Computed values

Formula	Space group	System	Method	Remark	Result	experimental value
(010) TbIr2B2 surface	Fddd	film 9.2 angstroms in thickness	GGA-PBEsol	-	net spin moment 1.17 μB/atom	-
(11-20) KLi2AsBr6 surface	R-3	film 10.0 angstroms in thickness	r2SCAN meta-GGA	doubtful: it includes the strain energy of another functional's geometry	surface energy γ 0.17 J m-2	-
EuNiGe3	I4mm	(100) surface, 6.4 Å film	r2SCAN meta-GGA	-	net spin moment 1.38 μB/atom	-
rock-salt ScSe	-	sodium on the scandium site, 1 in 16	HSE06 hybrid DFT	-	DOS within ~0.4 eV of E_F 0.433 states/eV per atom	-
V9Mo2	C2/m	Zr on the vanadium site (Zr_V) (site 3 of 5), with 11.1% zirconium	GGA-PBEsol	-	DOS within ~0.4 eV of E_F 1.331 states/eV per atom	-
LaCo2SiP	I4mm	-	r2SCAN meta-GGA	-	stiffness matrix element C13 81.33 GPa; stiffness matrix element C33 117.3 GPa; stiffness matrix element C44 104.8 GPa; highest spin moment of any atom 0.850 μB; Voigt-Reuss-Hill Poisson ratio ν_VRH 0.216; v_L (polycrystal) 5.698 km/s	-
(010) Y2CrMnO6 surface	P21/c	film 8.5 angstroms in thickness	HSE06 hybrid DFT	not the ground state	highest spin moment of any atom 3.445 μB	-
Al5NP4	I-4	-	PBEsol+D3(BJ)	-	calculated largest gap near E_F 1.371 eV; calculated energy of the lowest unoccupied state relative to the highest occupied state 1.371 eV	-
Ru3Ni	P-6m2	Au substituting for Ni, 1 in 9	r2SCAN meta-GGA	-	DOS within ~0.4 eV of E_F 0.975 states/eV per atom	-
PdCuTe4	P2/m	Se substituting for Te (next to 1 Cu and 2 Pd), 1 in 32	MACE-MPA-0 (machine-learned potential)	-	substitution energy 0.05 eV	-
NbVSb4	Cm	-	r2SCAN meta-GGA	-	minimum distance between any two atoms 2.738 angstrom	-
Ti3WSi8	C222	neutral Si vacancy (V_Si) (next to 5 Si, 4 Ti and 1 W), 24-atom supercell, elemental reference states	HSE06 hybrid DFT	doubtful: it includes the strain energy of another functional's geometry	formation enthalpy 2.10 eV	-
(110) YbCeSe3 surface	Cmcm	film 7.6 angstroms in thickness	HSE06 hybrid DFT	-	calculated direct band gap 0.505 eV	-
wurtzite-stannite Cu2MnSiS4	-	-	r²SCAN50	-	calculated largest gap near E_F 5.442 eV; calculated energy of the lowest unoccupied state relative to the highest occupied state 5.442 eV; highest spin moment of any atom 4.590 μB	ordered moment = 4.1 μB (for Mn, 2 K, neutron powder diffraction)
Rb3K2CuAs2	R-3m	-	optB88-vdW	doubtful	directionally averaged hole effective mass (harmonic mean) 1.310 m_e	-
RhCoNiAl3	P3m1	-	GGA-PBEsol	-	K_0 188 GPa	-